First-principles data

Task: estimate the rev-vdW-DF2 result for W3Se5Te (Cm) (remark: doubtful).
Answer: electron effective mass 0.50 electron masses

Q: What does optB88-vdW give for Bi4Te4SeS (P2/m) (-2.25% uniaxial strain along [010])?
A: The computed smallest direct gap is 0.434 eV.

Q: What does PET-OMat-S (machine-learned potential) give for AuPd4 (Immm)?
A: The elastic Debye temperature is 215.4 K.

Task: estimate the DFT (r2SCAN) result for wurtzite ZnS (P63mc) (started as wurtzite).
Answer: density 4.130 g/cm³, mean distance to the nearest neighbour 2.334 Å, lattice constant a 3.806 Å, lattice constant c 6.246 Å and shortest distance from Zn to another atom 2.334 Å
Experimentally, it has a density of 4.09 g/cm³ (wurtzite 2H, X-ray density) and a = 3.82, c = 6.26 Å (wurtzite 2H, synthetic).

Task: estimate the r²SCAN+rVV10 result for ZrS2 (zirconium(IV) sulfide) (P6_3mc) (+0.5% (0001) biaxial strain).
Answer: hole mass (harmonic mean over directions) 0.846 m_e, energy relative to the unstrained cell 0.551 meV/atom and mean in-plane stress, positive in tension 0.811 GPa

Q: What does AM05 give for chalcopyrite MgSiP2 (I-42d) (remark: doubtful: it includes the strain energy of another functional's geometry)?
A: The formation energy is -0.40 eV per atom.

Q: What does vdW-DF3-opt2 give for Sr2La2CuAgO8 (Amm2)?
A: The density of states within about 0.4 eV of the Fermi level is 0.236 states/eV per atom.

Q: What does PET-MAD-S 1.6 (machine-learned potential) give for Ni4V2Ge5 (Ibam) (+1% uniaxial strain along [100])?
A: The volume is 13.8 Å³ per atom.

Q: What does DFT-LDA give for IrNi (I41/amd)?
A: The density of states within about 0.2 eV of the Fermi level is 1.054 states/eV per atom and the mean Fermi velocity is 3.578 10⁵ m/s.

Task: estimate the r²SCAN+D3(BJ) result for CO2 (carbon dioxide) (Pa-3) (pressure: 2 GPa).
Answer: volume 12.3 Å³ per atom
When CO2 (Pa-3) at ambient pressure is measured, the volume is 14.82 Å³/atom (150 K, diffraction).

Q: What does vdW-DF3-opt1 give for Ta3WTi2C6 (P-3m1)?
A: The volume is 10.6 Å³ per atom.

Q: What does DFT (r2SCAN) give for RuNiCu (Imm2) (pressure: 5 GPa)?
A: The density of states within about 0.2 eV of the Fermi level is 1.348 states/eV per atom and the mean Fermi velocity is 2.175 10⁵ m/s.